* BiAuPd<sub>2</sub> (Fm-3m, No. 225): vdW-DF-cx mean atomic volume 18.2 A^3/atom
* SnSi<sub>2</sub>Ge<sub>3</sub> (P3m1, No. 156), -1% uniaxial strain along [1-100]: GFN1-xTB (tight binding) mean atomic volume 24.8 A^3/atom
* TiMgS<sub>3</sub> (P4mm, No. 99): rev-vdW-DF2 mean atomic volume 24.5 A^3/atom
* MgCdAl4O8 (F-43m), +3% biaxial strain in the (001) plane: SevenNet-0 (machine-learned potential) mean atomic volume 10.5 A^3/atom
* K2SnCl6 (Fm-3m): LDA mean atomic volume 24.8 A^3/atom; vs lab value: volume = 27.64 Å³/atom (diffraction)
* Sn<sub>3</sub>Ag<sub>12</sub>Sb (Pmm2, No. 25), +1.5% uniaxial strain along [100]: PBEsol mean atomic volume 18.3 A^3/atom
* ScPb2NbO6 (Pmm2), +1.6% uniaxial strain along [010]: MACE-MPA-0 (machine-learned potential) mean atomic volume 14.6 A^3/atom
* HgI (Pm-3m, No. 221): r2SCAN+D3(BJ) mean atomic volume 30.3 A^3/atom; vs lab value: HgI (I4/mmm): volume = 34.92 Å³/atom (150 K, diffraction)
* AlGa<sub>5</sub>N<sub>6</sub> (P3m1, No. 156): PBE mean atomic volume 11.6 A^3/atom
* HfZrS4 (P-3m1), +3% biaxial strain in the (0001) plane: r2SCAN+rVV10 mean atomic volume 23.5 A^3/atom
* Ni2MnIn (Fm-3m): PBEsol mean atomic volume 13.2 A^3/atom; vs lab value: volume = 13.96 Å³/atom (diffraction)
* Ba2CaTi3O9 (Amm2), -0.75% biaxial strain in the (001) plane: rigid-ion Morse (force field) (remark: doubtful) mean atomic volume 12.2 A^3/atom
* VTa<sub>2</sub>C<sub>3</sub> (I4/mmm, No. 139): PBEsol mean atomic volume 10.4 A^3/atom
* Cd<sub>5</sub>S<sub>4</sub>Se (Cm, No. 8): r2SCAN mean atomic volume 26.1 A^3/atom
* antifluorite Mg<sub>2</sub>Ge (Fm-3m, No. 225), at 1 GPa: r2SCAN mean atomic volume 21.0 A^3/atom
* wolframite-type TaScO<sub>4</sub> (P2/c, No. 13), +1.5% uniaxial strain along [001]: PBE mean atomic volume 12.0 A^3/atom